formula; space group; case; theory; remark; result; experiment
Pt2B; P63/mmc; -; DFT (PBE); -; ΔEf -0.2 eV/atom; -
MoAsF; R3m; -; DFT (LDA); -; ΔEf -1.0 eV/atom; -
SiGeN2O; Cc; -; MACE-MPA-0 (machine-learned potential); -; ΔEf -1.2 eV/atom; -
Zn3InAlO6; R3m; neutral Zn vacancy (site 2 of 3), 33-atom cell; PBEsol+D3(BJ); -; "total spin magnetic moment of the cell 2 μ_B; maximum site-projected spin moment 0.442 μ_B"; -
Sn2GeSi; P3m1; -; PET-OMat-S (machine-learned potential); -; "GH 25.62 GPa; modulus of elasticity (Hill average) 65.05 GPa; stiffness matrix element C11 81.04 GPa; stiffness matrix element C12 30.19 GPa; stiffness matrix element C13 25.30 GPa; stiffness matrix element C33 101.2 GPa"; -
TiSnSrBaO6; Pmm2; -; rigid-ion Morse (force field); doubtful; bulk elastic modulus 160 GPa; -
W4SeS7; Cm; -; DFT (PBE); -; "calculated widest DOS gap near the Fermi level EF 0.986 eV; calculated ε(lowest unoccupied) − ε(highest occupied) 0.986 eV"; -
NiPt2Fe; P4/mmm; -; DFT (PBE); -; "DOS near EF (about ±0.4 eV) 0.934 states/eV per atom; DOS spin polarization near EF -47.21 %; maximum site-projected spin moment 3.167 μ_B"; -
In3La; Pm-3m; Sb_In center, dopant: Sb, 16.7%; DFT (PBEsol); -; DOS near EF (about ±0.4 eV) 0.536 states/eV per atom; -
CoTiZrSi2; I-4m2; (1 0 0) face, film thickness 7.5 Å; revPBE; -; work function Φ 3.6 eV; -
AlZnPd; -; film, in (110) orientation,, approximately 8 Å thick, with Ga on the outermost Zn sites; DFT (PBEsol); -; DOS near EF (about ±0.2 eV) 0.441 states/eV per atom; -
ZnO; P42/mnm; neutral Cu interstitial, 32-atom cell; DFT (PBEsol); -; "calculated widest DOS gap near the Fermi level EF 0.610 eV; calculated ε(lowest unoccupied) − ε(highest occupied) 0.000 eV"; undoped ZnO (P63mc): band gap 3.2 eV (300 K)
fcc Ti; -; B_i (q = 0) center, 27-atom supercell; DFT (PBEsol); -; maximum atomic displacement in the host lattice 0.129 Å; -
alpha-GeSe; -; free-standing 2D crystal, layer count 2; rev-vdW-DF2; -; conduction band minimum below the vacuum level 3.7 eV; GeSe (Pnma): electron affinity 4.27 eV (ionisation energy less the band gap)
Ga3As2P; I-4m2; (1 0 0) face, film thickness 8.0 Å; DFT (r2SCAN); -; E_surf 0.8 J/m2; -
Li5PCl2; P2/m; V_Li (q = 0) center (site 1 of 5), 32-site supercell, all Δμ = 0 relative to the elemental phases; DFT (LDA); doubtful: it includes the strain energy of another functional's geometry; formation energy E_f 2.2 eV; -
Si6C3SnGe2; Cm; (0 1 0) face, film thickness 10.8 Å; r2SCAN+SOC; -; work function Φ 4.9 eV; -
NiP3; Im-3; V_P (q = 0) center, supercell of 32 atoms, under nickel-rich conditions; MACE-MPA-0 (machine-learned potential); -; formation energy E_f 1.1 eV; -
CoRh; R-3m; -; DFT (r2SCAN); -; net spin moment 1.4 Bohr magnetons per atom; -
InGa4As2P3; P1; -; DFT (PBE); doubtful: it includes the strain energy of another functional's geometry; mixing energy relative to InGa4As5 and InGa4P5 in the I-4 structure 2.858 meV per atom; -
K2S; Fm-3m; (1 1 1) face, film thickness 8.6 Å; DFT (PBEsol); doubtful: it includes the strain energy of another functional's geometry; E_surf 0.2 J/m2; -
Ni4GeSi3; Pm; V_Si (q = 0) center (next to 6 Ni and 2 Si), 32-atom supercell; r2SCAN+rVV10; -; DOS near EF (about ±0.4 eV) 0.303 states/eV per atom; -
cubic SrTiO3; Pm-3m; -; DFT (PBEsol); -; cell volume per atom 12 Å^3/atom; volume 11.91 Å³/atom (diffraction)
As2Se3; C2/m; -; HSE06@PBE; -; calculated Eg 1.1 eV; As2Se3 (amorphous): optical gap 1.77 eV